First-principles data

r²SCAN+SOC run on A15 V3Au, +2.4% (001) biaxial strain finished: V/N = 14.6 Å^3/atom; vs experimental value: unstrained V3Au (Pm-3m): volume = 15.57 Å³/atom (diffraction)
r²SCAN+SOC run on Hf2RuCu in Fm-3m, +1.6% uniaxial strain along [110] finished: V/N = 16.9 Å^3/atom
r2SCAN run on tetragonal Na2RbPS4 in I-42m finished: V/N = 25.9 Å^3/atom
HSEsol run on orthorhombic ZrRhNiCu in Pmmm finished: V/N = 13.6 Å^3/atom
MACE-MPA-0+D3(BJ) (machine-learned potential) run on rhombohedral ZrS2 (zirconium disulphide) in R-3m, -1% (0001) biaxial strain finished: V/N = 22.1 Å^3/atom
MACE-MPA-0 (machine-learned potential) run on Z-phase TaCrN in P4/nmm finished: V/N = 11.2 Å^3/atom
PET-OMAD-S (machine-learned potential) run on orthorhombic InGa3As2Sb2 in Amm2, pressure: 6 GPa finished: V/N = 24.6 Å^3/atom
PBEsol run on orthorhombic AlBNSb in Pmm2 finished: V/N = 14.4 Å^3/atom
WC run on trigonal BaCdO2 in P3121 finished: V/N = 19.4 Å^3/atom; vs experimental value: BaCdO2 (Pnma): volume = 16.86 Å³/atom (diffraction)
PET-MAD-S 1.6 (machine-learned potential) run on tetragonal Ba3Y in P4/mmm finished: V/N = 51.6 Å^3/atom
r2SCAN run on tetragonal ZnCdO2 in P4/mmm, +3.6% strain applied along the [001] axis finished: V/N = 11.7 Å^3/atom
MACE-MPA-0 (machine-learned potential) run on cubic MnNi2Al in Fm-3m finished: V/N = 12.2 Å^3/atom
AM05 run on rhombohedral Cd4HgSe5 in R3m, pressure: 8 GPa finished: V/N = 25.7 Å^3/atom
PBEsol run on chalcopyrite CdSnAs2 in I-42d, +3% uniaxial strain along [110] finished: V/N = 28.3 Å^3/atom
PBEsol run on PbBi2SnO6 in R3 finished: V/N = 15.7 Å^3/atom
WC run on cubic HfRuTe in F-43m finished: V/N = 20.5 Å^3/atom
PBEsol run on triclinic MgZn2In2Se6 in P1 finished: V/N = 25.8 Å^3/atom
Tersoff (force field) run on rhombohedral SiGe in R3 finished: V/N = 19.6 Å^3/atom
LDA run on rhombohedral CdHg3ZnS5 in R3m, pressure: 1 GPa finished: V/N = 23.1 Å^3/atom
PBEsol run on trigonal YHfZr in P3m1 finished: V/N = 24.2 Å^3/atom
rSCAN run on cubic Ba2AuSb in Fm-3m, +1.5% (001) biaxial strain finished: V/N = 36.5 Å^3/atom
r2SCAN run on orthorhombic Tl2SBr3Cl3 in Fmm2 finished: V/N = 28.3 Å^3/atom
HSE12s run on VCrB2 in Amm2, at 2.5 GPa finished: V/N = 8.3 Å^3/atom
PET-MAD-S 1.6+D3(BJ) (machine-learned potential) run on hexagonal NaSnP in P63mc finished: V/N = 24.6 Å^3/atom